A (110) slab of MgLuLi₂ (Fm-3m) (5.0 Å film) was studied in DFT (PBE), where its work function equals 3.10 eV.
B substituting for Si in Ge3Si3N8 (P-6) (1 in 6) was studied in DFT-LDA, where its lattice constant a equals 7.736 Å, its lattice constant c equals 2.949 Å, its mean distance from the doped site to its 4 nearest neighbours equals 1.602 Å and its change in volume per atom equals -2.430 %.
A neutral Ti monovacancy in TiNi₆Al (P4/mmm) (32-atom cell) was studied in DFT (PBE) (remark: doubtful), where its density of states within about 0.4 eV of the Fermi level equals 0.823 states/eV per atom and its spin polarisation near the Fermi level equals -32.83 %.
Within DFT (PBE), a (110) slab of SrCa (P4/mmm) (11.5 Å film) is found to have a work function of 2.53 eV.
Within DFT (PBEsol), a (110) slab of CrSi₂ (chromium disilicide) (I4/mmm) (8.6 Å film) (remark: doubtful) is found to have a mean distance to the nearest neighbour of 2.409 Å, a distance between the film's outermost nuclei of 6.538 Å and a shortest distance between two atoms of 2.379 Å.
A 2D sheet of ZrS₃ (zirconium trisulphide) was studied in HSE06 hybrid DFT, where its ionization potential equals 6.59 eV.
A (11-20) slab of MgS₂ (R-3m) (21.9 Å film) was studied in HSE06 hybrid DFT, where its electron affinity equals 3.63 eV.
Experiment gives LiH2OCl (Cmcm) a formation enthalpy of -712.5 kJ/mol (powder, 298.15 K, National Bureau of Standards evaluation of thermochemical measurements). LiH₂OCl (Cmcm) was studied in SevenNet-0 (machine-learned potential), where its energy of formation equals -1.42 eV per atom.
A neutral Mg vacancy (site 2 of 4) in Mg7ZnS8 (Cmmm) (32-atom cell) was studied in DFT (PBE) (remark: doubtful: the moment doesn't fit the electron count, so bands are partly filled on this k-mesh), where its net spin moment of the cell equals 1.474 μB and its largest spin moment on one atom equals 0.193 μB.
Within DFT-LDA, a (11-20) slab of Zn₂SeTe (R3m) (6.3 Å film) is found to have an electron affinity of 3.89 eV.
Within r2SCAN meta-GGA, TiMo3N4 (P-6m2) is found to have a density of states within about 0.4 eV of the Fermi level of 0.411 states/eV per atom.
A (11-20) slab of Si₂GeSn (R3m) (8.2 Å film, hydrogen-capped) was studied in PET-OMat-S (machine-learned potential), where its surface energy relative to the bulk and H2 molecules equals 0.042 J/m².
When PbI2 (P-3m1) is measured, the band gap is 2.5 eV (earlier measurements by other methods). 10H-plumbous iodide was studied in HSE06@PBE, where its calculated smallest direct gap equals 2.884 eV.
Measurements on SiO2 (phase not stated) find a mean surface energy of 0.287 J/m². A (100) slab of stishovite (silicon(IV) oxide) (P4₂/mnm) (6.4 Å film) was studied in PET-OMat-S (machine-learned potential), where its surface energy equals 1.00 J/m².
Within r2SCAN meta-GGA, a neutral Co self-interstitial in Co (cobalt metal) (Fm-3m) (27-atom cell, from the pure elements) is found to have a defect formation energy of 5.32 eV.
A B atom occupying a C lattice site in Hf₂CSi (Imm2) (1 in 8) was studied in DFT (PBEsol), where its density of states within about 0.4 eV of the Fermi level equals 0.654 states/eV per atom.
Within SevenNet-0 (machine-learned potential), an Al atom occupying an In lattice site in Sc₆CdIn (P-6m2) (1 in 6) is found to have a substitution energy of 0.21 eV.
Experiment gives Al0.2Ga0.8As (alloy, F-43m) a band gap of 1.7 eV (film, host layers of quantum well solar cell). A (100) slab of Ga₄AlAs₅ (Imm2) (4.0 Å film) was studied in HSE06@PBE, where its calculated band gap equals 2.27 eV.
Experimentally, GeSe (Pnma) has an electron affinity of 4.27 eV (ionisation energy less the band gap). Within HSE06 hybrid DFT, a 2D sheet of orthorhombic germanium(II) selenide (1 layer) is found to have an electron affinity of 3.21 eV.
Experiment gives bulk YbS (Fm-3m) a band gap of 1.0 eV (approximate value). Within HSEsol, the (001) surface of rock-salt YbS (Fm-3m) (8.5 Å film) (remark: 4f levels left out) is found to have a calculated band gap of 3.04 eV.
Within r²SCAN+D3(BJ), a neutral La monovacancy in La₂C₃ (dilanthanum tricarbide) (I-43d) (40-atom cell, La-rich) is found to have a defect formation energy of 2.29 eV.
Sn₃S₂Se₄ (R3) was studied in r²SCAN+D3(BJ), where its calculated smallest direct gap equals 1.308 eV.
Within optB88-vdW, a neutral Ba vacancy in Ba (Im-3m) (32-atom cell) is found to have a density of states within about 0.4 eV of the Fermi level of 1.521 states/eV per atom.
LiY₃S₃TeSe (P-6) was studied in MACE-MPA-0 (machine-learned potential), where its energy of formation equals -1.43 eV per atom.
Within DFT (PBE), the (100) surface of Be3Ni (I4/mmm) (6.3 Å film) (remark: doubtful: it includes the strain energy of another functional's geometry) is found to have a surface energy of 2.37 J/m².
Within DFT (PBEsol), a film, in (11-20) orientation, of RbSrCO₃F (about 8 Å thick, with Se for the outermost O) is found to have a calculated band gap of 2.77 eV.
Within DFT (PBEsol), HfTi₂ZrO₈ (P422) is found to have an energy of formation of -3.30 eV per atom.
Within HSE06 hybrid DFT, a N atom occupying an O lattice site (site 2 of 2) in BaSrTi₂O₆ (BST 50/50) (I4mm) (16.7% N) is found to have a calculated gap between filled and empty levels of 0.333 eV, a net spin moment of the cell of 1 μB and a largest spin moment on one atom of 0.566 μB.
A W atom occupying a Ti lattice site in TiCoPt₂Al₂ (Amm2) (1 in 6) was studied in DFT (PBE), where its substitution energy equals 2.23 eV.
A film, in (110) orientation, of KNaH₂ (about 10 Å thick ({100} on the underlying cubic axes)) was studied in DFT-LDA, where its lattice constant a equals 5.131 Å, its lattice constant b equals 5.139 Å and its height between the outermost atoms equals 8.094 Å.
A (11-20) slab of MnBi (manganese bismuthide) (P6₃/mmc) (6.2 Å film) was studied in DFT-LDA, where its mean distance to the nearest neighbour equals 2.742 Å, its distance between the film's outermost nuclei equals 4.167 Å and its shortest distance between two atoms equals 2.716 Å.
The (11-20) surface of Mg2CdZn2S5 (R3m) (3.9 Å film) was studied in PET-OMat-S (machine-learned potential), where its surface energy equals 0.33 J/m².